* Ba₂RbP₅O₁₅ in Pc, r²SCAN-relaxed geometry: DD-r2SCANH with spin-orbit coupling computed lowest direct bandgap 9.62 eV
* Al₂Mg₃Si₃O₁₂ in Ia-3d, r²SCAN-relaxed geometry: HSE computed lowest direct bandgap 7.11 eV; vs measured: band gap = 8.7 eV (pyrope, 300 K, normal-incidence specular reflectance)
* barium tin sulfide BaSnS₂ in P2₁/c, lattice parameters and atomic positions from r2SCAN+rVV10: HSE06 with spin-orbit coupling computed lowest direct bandgap 2.53 eV; vs measured: band gap = 2.4 eV (monoclinic)
* cesium erbium zinc telluride CsErZnTe₃ in Cmcm: r2SCAN0 (remark: 4f levels left out) computed lowest direct bandgap 3.05 eV; vs measured: band gap = 2.12 eV (orthorhombic, approximate)
* zinc-blende BSb, r²SCAN-relaxed geometry: evGW0 computed lowest direct bandgap 3.40 eV
* InPS₄ in I-4: r2SCAN0 computed lowest direct bandgap 4.68 eV; vs measured: band gap = 3.44 eV
* Cs2HgSn3S8 in P212121, on the r2SCAN+rVV10 structure: PBE0 computed lowest direct bandgap 3.29 eV; vs measured: band gap = 2.72 eV (orthorhombic)
* sodium cobalt oxide Na₇Co₂O₆ in C2/c: r2SCAN0 computed lowest direct bandgap 3.64 eV
* potassium zinc tin selenide K₂ZnSn₂Se₆ in P4/ncc, lattice parameters and atomic positions from r2SCAN+rVV10: LAK computed lowest direct bandgap 2.24 eV
* Cu₄KAsS₄ in P2₁: r2SCAN-L computed lowest direct bandgap 1.39 eV
* red lead (Pb₃O₄), r²SCAN-relaxed geometry: G₀W₀@r2SCAN computed lowest direct bandgap 2.59 eV
* B₄C in Cm: HSE06+D3 computed lowest direct bandgap 4.12 eV; vs measured: B4C (rhombohedral, R-3m): band gap = 2.1 eV (298 K, listed as direct)
* cesium mercury sulfide Cs₂Hg₃S₄ in Ibam, lattice parameters and atomic positions from r2SCAN+rVV10: evGW0 computed lowest direct bandgap 3.47 eV; vs measured: band gap = 2.8 eV
* Ba2GdInSe5 in Cmc21, on the r2SCAN+rVV10 structure: TASK computed lowest direct bandgap 2.19 eV; vs measured: band gap = 2.24 eV (diffuse reflectance)
* chalcostibite CuSbS2 in Pnma, on the r2SCAN+rVV10 structure: HSE06 with spin-orbit coupling computed lowest direct bandgap 1.64 eV; vs measured: smallest direct gap = 1.6 eV (300 K, optical absorption)
* CeRhAs in Pnma: r2SCAN+rVV10 computed lowest direct bandgap 0.12 eV
* TiLi₂GeO₅ in P4/nmm: PBE0 computed lowest direct bandgap 6.68 eV
* zinc arsenide Zn₃As₂ in P4₂/nmc: B3LYP computed lowest direct bandgap 0.92 eV; vs measured: Zn3As2 (I41/acd): band gap = 1.0 eV
* wolframite WNiO₄: vdW-DF-cx computed lowest direct bandgap 1.08 eV; vs measured: WNiO4 (P2/c): smallest direct gap = 3.0 eV (nanostructure, UV-Vis-NIR absorbance)
* CuP2 in P21/c: HSEsol computed lowest direct bandgap 1.54 eV
* tetragonal KN3 in I4/mcm: RPBE computed lowest direct bandgap 4.18 eV
* barium gadolinium indium telluride Ba₂GdInTe₅ in Cmc2₁: RPBE computed lowest direct bandgap 0.85 eV
* ruthenium silicide Ru₂Si₃ in Pbcn: r2SCANh computed lowest direct bandgap 1.10 eV; vs measured: band gap = 0.7 eV (low-temperature, thermal gap, approximate)
* alpha′-Ga₂S₃ in Cc: B3LYP computed lowest direct bandgap 2.95 eV; vs measured: band gap = 3.05 eV (monoclinic, single crystal, 300 K, thermoreflectance)
* Ni3TeO6 in R3: BLYP computed lowest direct bandgap 0.39 eV; vs measured: optical gap = 2.6 eV (roughly, the onset of strong interband transitions, at 4.2 and 300 K, from optical transmittance, on a single crystal)
* AgVO₈I₂ in Pccn: revPBE+D3 computed lowest direct bandgap 1.45 eV
* farringtonite Mg₃P₂O₈: r2SCAN+rVV10 computed lowest direct bandgap 5.91 eV
* AlOCl in Pmmn: r2SCANh computed lowest direct bandgap 7.71 eV
* molybdenum bromide MoBr₃ in Pmmn: HSEsol computed lowest direct bandgap 2.68 eV
* β-MoAg₂O₄: vdW-DF-cx computed lowest direct bandgap 1.89 eV; vs measured: optical gap = 3.38 eV (the highest of five samples, the lowest being 3.30 eV, at an unstated temperature, by diffuse reflectance, on a powder)
* TaCaO₂N in Pmc2₁: r2SCAN, corrected for spin-orbit coupling computed lowest direct bandgap 2.01 eV; vs measured: TaCaO2N (Pnma): optical gap = 2.4 eV (powder, diffuse reflectance onset)
* zinc arsenide ZnAs₂ in P2₁/c: revPBE+D3 computed lowest direct bandgap 0.38 eV; vs measured: band gap = 0.9 eV (298 K)